Computed values

Crystal	Space group	System	Theory	Volume [Å³ per atom]	lab value
In8P5As3	Pm	-	PET-OMAD-S (machine-learned potential)	26	-
Na2Ge2Se5	#63	-	PBEsol	27	volume = 27.66 Å³/atom (diffraction)
RbKS3	#36	under uniaxial strain of +3% in the [001] direction	PET-OMat-S (machine-learned potential)	31	-
Ga5N2As3	#44	P = 3 GPa	PET-OMat-S (machine-learned potential)	18	-
In2NAs	#160	-	SevenNet-l3i5 (machine-learned potential)	22	-
NbZrC	#156	-	r2SCAN	15	-
PtCu	#221	P = 12 GPa	PBEsol	13	-
Ag2Se	#225	-	PBE+D3(BJ)	21	Ag2Se (P212121): volume = 19.80 Å³/atom (diffraction)
β-SnTe	-	-	PBEsol	31	volume = 31.11 Å³/atom (diffraction)
chalcopyrite MgSiAs2	#122	-	LDA	23	-
SnSSe	#9	under uniaxial strain of +0.8% in the [010] direction	r2SCAN	31	-
TaMoSe2Te2	#156	-	PBE+D3(BJ)	23	-